Computed values

According to r2SCAN, Rb4UO5 (I4/m) has a formation energy of -2.40 eV atom⁻¹.

At the r2SCAN level, zinc metasilicate (ZnSiO$_3$) (R$\bar{3}$c) shows an electron effective mass of 0.36 m_e.

According to r2SCAN+rVV10, NeHfCl3 (P63/mmc) has a minimum principal-axis plasma energy ħω_p,min of 0.27 eV, a solar absorptance α$_s$ (flat surface) of 70 %, a localised surface plasmon Q factor (−ε$_1$/ε$_2$) for 633 nm light of 0.00 and an optical reflectance for 633 nm light of 35 %.

At the r2SCAN level, Bi1 La1 Ni1 (F$\bar{4}$3m) shows a net magnetization of 0.00 Bohr magnetons per atom.

According to HSE06, antifluorite rubidium sulfide has a computed band gap of 2.97 eV.

According to rev-vdW-DF2, orthorhombic zinc chloride has a formation energy of -1.28 eV atom⁻¹. Measurements on it find a formation enthalpy of -415.1 kJ/mol (at 298 K).

At the r2SCAN+rVV10 level, Hf3 Hg1 N1 (Cmcm) shows a net magnetization of 0.00 Bohr magnetons per atom.

According to r2SCAN, NbNi5Ga4 (P63/mmc) has a volume per atom of 12.5 Å³ per atom.